Simulation summary

YAs (yttrium arsenide) [P-6m2, hexagonal] was studied in Boltzmann transport with scattering in proportion to the density of states (r2SCAN's bands fitted to HSE06's, with spin-orbit coupling), where its Seebeck coefficient α (no doping, 600 K, 1/τ ∝ DOS) equals 78 μV/K, its thermoelectric power for 10²⁰ electrons/cm³ at 600 K assuming a relaxation time inversely proportional to the density of states equals 13 μV/K and its Seebeck coefficient α at 600 K for 10²⁰ cm⁻³ hole doping with relaxation time τ ∝ 1/DOS equals 15 μV/K.
Within r²SCAN, SrTh2GeNb2O12 [C2/c, monoclinic] (temperature: 600) is found to have a four-phonon (4ph) share of scattering among the phonons responsible for heat transport at 600 K from the Peierls–Boltzmann equation in r2SCAN of 19.7 % and a phonon mean free path at which the normalized cumulative κL reaches 0.5 (BTE with r2SCAN, T = 600 K) of 6.7 nm.
Within r2SCAN+rVV10, kagome metal CsTi3Bi5 is found to have an average volume per atom of 30 Å^3/atom.
AgTaI6 [R-3, rhombohedral] was studied in r2SCAN+rVV10, where its computed min. direct gap equals 1.04 eV.
Within perturbation theory (r2SCAN), TlCuHfTe3 [Pnma, orthorhombic] is found to have an electronic dielectric constant supplied to AMSET of 14.9.
Mg8Ni5O14 [P-1, triclinic] was studied in r2SCAN+U, where its modulus of elasticity in shear equals 110 GPa and its elastic modulus (E) equals 270 GPa.
As measured, Sc2O3 (Ia-3) has a thermal conductivity of 16.5 W/(m K) (single crystal). Within Boltzmann equation in r2SCAN, Sc2O3 [R-3c] (temperature: 300) is found to have an average lattice thermal conductivity at 300 K (r2SCAN) of 15.8 W/(m·K), a lowest principal lattice thermal conductivity at 300 K from the phonon Boltzmann equation with r2SCAN force constants of 15.73 W/(m·K), a ratio of maximum to minimum directional lattice thermal conductivity at 300 K from the Boltzmann transport equation with the r2SCAN functional of 1.01, a mean relative phonon linewidth at 300 K (BTE, r2SCAN) of 1.38 % and a ratio of coherence conductivity κc to total lattice thermal conductivity κL at 300 K (BTE with the r2SCAN functional) of 2.99 %.
Within Boltzmann equation in r2SCAN+rVV10, Zn3GeP2Se2 [P-4m2, tetragonal] (temperature: 300) is found to have a direction-averaged lattice thermal conductivity κL at 300 K from dispersion-corrected r2SCAN of 17.1 W/(m·K), a lowest principal lattice thermal conductivity at 300 K from the phonon Boltzmann equation with r2SCAN force constants of 12.84 W/(m·K), a ratio of maximum to minimum directional lattice thermal conductivity at 300 K from the Boltzmann transport equation with the r2SCAN functional of 1.49, a mean relative phonon linewidth at 300 K (BTE, r2SCAN) of 0.78 % and a ratio of coherence conductivity κc to total lattice thermal conductivity κL at 300 K (BTE with the r2SCAN functional) of 0.65 %.
BePtS2 [P-4m2] was studied in r²SCAN, where its formation energy equals -0.9 eV/atom.
In experiments on CoSi (P213), the formation enthalpy is -100 kJ/mol, or -0.52 eV/atom (298 K). B20 cobalt monosilicide [P213, cubic] was studied in r²SCAN, where its formation energy equals -0.5 eV/atom.
IrTe2 (iridium ditelluride) [P2/m, monoclinic] was studied in LDA, where its modulus of elasticity in shear equals 49 GPa and its elastic modulus (E) equals 124 GPa.
Ba2IrB [Cmcm] was studied in r²SCAN, where its current spin polarisation (positive for majority spin) equals 0.00 %, its ωp,min over all directions equals 1.77 eV, its ħω_p (largest principal component) equals 5.47 eV, its resistivity × mean free path (ρλ) equals 20.8 10⁻¹⁶ Ω m², its ρλ figure of merit along the optimum axis equals 9.1 10⁻¹⁶ Ω m² and its resistivity–mean free path product along the least favorable axis equals 61.8 10⁻¹⁶ Ω m².
Within r²SCAN, Ba4ScNb3O12 [Im-3m, cubic] is found to have a computed band gap Eg of 0.0 eV.
Bi2O(SeO4)2 [C2/m] was studied in HSE06, where its computed min. direct gap equals 4.48 eV and its computed band-gap energy (incl. SOC) equals 3.80 eV.
Within r2SCAN+rVV10, Cu2ZnS6 (010) [Pnnm, orthorhombic] is found to have a work function φ of 5.2 eV.
ordered AgInTe1.5Se0.5 [C2, monoclinic] was studied in strained cells' stresses (r2SCAN+rVV10), where its P-wave modulus M as provided to AMSET equals 64 GPa.
Within r2SCAN+rVV10, InGeTe2 [P21/c] is found to have a magnetization M of 0.0 μB/atom.
Within r2SCAN+U, Ni4SiO7 [P63, hexagonal] is found to have a computed band gap Eg of 1.4 eV.
ordered ScTe0.5S0.5 [R3m, rhombohedral] was studied in Boltzmann transport at a constant relaxation time (r2SCAN's bands fitted to HSE06's, with spin-orbit coupling), where its complexity factor Nv*K* at a hole doping level of 10²⁰ cm⁻³ and T = 300 K equals 1.0.
Within r²SCAN, CsNi2Te2 [I4/mmm, tetragonal] is found to have an average volume per atom of 27 Å^3/atom.
Within r²SCAN, Nd3CuO [Cmcm] is found to have a formation energy of -1.3 eV/atom.
NaMgBrCl2 (121) [Pnma, orthorhombic] was studied in r²SCAN, where its surface energy σ equals 0.3 J/m^2.
Within an optimally tuned hybrid with spin-orbit coupling, KNaNbOF5 [Pna21, orthorhombic] is found to have a computed band gap Eg of 8.8 eV.
Experimentally, Al2SiO5 (P-1) has a volume of 9.19 Å³/atom (diffraction). Al2SiO5 [Pmmn, orthorhombic] was studied in r²SCAN, where its average volume per atom equals 9 Å^3/atom.